{"formula": "CsMnBr3", "sg": "No. 194", "xc": "rVV10", "remark": "in its own antiferromagnetic order", "net moment [μB/atom]": 0.0}
{"formula": "Be3Mn4Si3O12S", "sg": "No. 218", "xc": "optB88-vdW", "calculated band gap [eV]": 2.5}
{"formula": "Ba2GdNbO6 double perovskite", "sg": "No. 87", "xc": "B3LYP", "remark": "of the electrons alone, at long wavelengths", "refractive index": 2.06, "birefringence": 0.0154}
{"formula": "A7 Sb", "xc": "RPBE", "elastic constant C33 [GPa]": 20.7, "elastic constant C44 [GPa]": 19.4, "elastic constant C66 [GPa]": 28.3, "experiment": "C33 = 42.7 GPa (single crystal, 293 K, ultrasonic), C44 = 39.5 GPa (α-As type), C66 = 34.2 GPa (single crystal, ultrasonic pulse echo)"}
{"formula": "Cs2AgBiCl6 double perovskite", "sg": "No. 225", "xc": "optB86b-vdW", "calculated band gap [eV]": 1.7, "experiment": "band gap = 2.77 eV (elpasolite (double perovskite), powder, indirect)"}
{"formula": "brannerite-type MgV2O6", "xc": "PBEsol", "energy of formation [eV/atom]": -2.5, "experiment": "formation enthalpy = -2208.3 kJ/mol (298 K)"}
{"formula": "ZrGeO4", "sg": "No. 88", "xc": "vdW-DF-cx", "volume [Å³/atom]": 10, "experiment": "volume = 10.41 Å³/atom (diffraction)"}
{"formula": "CsCuS6", "sg": "No. 2", "case": "on the r2SCAN+rVV10 structure", "xc": "CAM-B3LYP", "calculated band gap [eV]": 4.7, "experiment": "band gap = 2.2 eV"}
{"formula": "hcp Sc", "xc": "revPBE", "bulk modulus [GPa]": 52, "experiment": "bulk modulus = 54.6 GPa (hcp)"}
{"formula": "EuGa2Se4", "sg": "No. 70", "xc": "HSE06", "spin moment of Eu [μB]": 6.95}
{"formula": "SrGa2S4", "sg": "No. 70", "xc": "r2SCANh", "calculated band gap [eV]": 3.9, "experiment": "band gap = 3.93 eV (orthorhombic layered, powder, UV-vis-NIR diffuse reflectance)"}
{"formula": "GdRh2Si2", "sg": "No. 139", "xc": "RPBE", "remark": "in its own antiferromagnetic order", "net moment [μB/atom]": 0.0}
{"formula": "CaGeO3 perovskite", "sg": "No. 62", "xc": "r2SCAN", "calculated least direct gap [eV]": 2.93}
{"formula": "marcasite-type RuSb2", "sg": "No. 58", "xc": "vdW-DF3-opt2", "lattice constant a [Å]": 5.989, "lattice constant b [Å]": 6.720, "lattice constant c [Å]": 3.210, "experiment": "a = 5.951, b = 6.674, c = 3.179 Å (X-ray diffraction, on the paper's own axes)"}
{"formula": "KGaSnSe4", "sg": "No. 23", "case": "on the r2SCAN+rVV10 structure", "xc": "evGW0", "calculated band gap [eV]": 3.5, "experiment": "KGaSnSe4 (β, monoclinic): band gap = 1.73 eV (composition K0.996Ga1.038Sn0.963Se4)"}
{"formula": "KB6", "sg": "Pm-3m", "xc": "AM05", "volume [Å³/atom]": 11}
{"formula": "palmierite-type Ba3V2O8", "xc": "optB86b-vdW", "volume [Å³/atom]": 16, "experiment": "volume = 15.88 Å³/atom (diffraction)"}
{"formula": "CeRhIn5", "sg": "P4/mmm", "xc": "BLYP", "spin moment of Ce [μB]": 0.91, "experiment": "ordered moment = 0.75 μB (for Ce)"}
{"formula": "CsInCl3", "sg": "No. 87", "xc": "rev-vdW-DF2", "volume [Å³/atom]": 32}
{"formula": "orthorhombic PdSe2", "case": "on the r2SCAN structure", "xc": "r2SCAN0", "calculated least direct gap [eV]": 2.34}
{"formula": "B19 TiPt", "sg": "No. 51", "xc": "B3LYP", "lattice constant a [Å]": 4.650, "lattice constant b [Å]": 2.791, "lattice constant c [Å]": 4.917, "experiment": "a = 4.55 Å (powder, X-ray diffraction, on the paper's own axes)"}
{"formula": "fcc Pb", "xc": "rVV10", "longitudinal speed of sound [km/s]": 2.30, "transverse speed of sound [km/s]": 1.03, "Debye temperature [K]": 107, "experiment": "longitudinal speed of sound = 2160 m/s (rolled), transverse speed of sound = 700 m/s (293 K), Debye temperature = 86 K (bulk metal)"}
{"formula": "cotunnite-type SrH2", "sg": "Pnma", "case": "on the r2SCAN structure", "xc": "RPA", "energy of formation [eV/atom]": -0.7, "experiment": "formation enthalpy = -43 kcal/mol (298 K)"}
{"formula": "Na2Te", "sg": "No. 225", "case": "on the r2SCAN+rVV10 structure", "xc": "CAM-B3LYP", "calculated least direct gap [eV]": 5.49}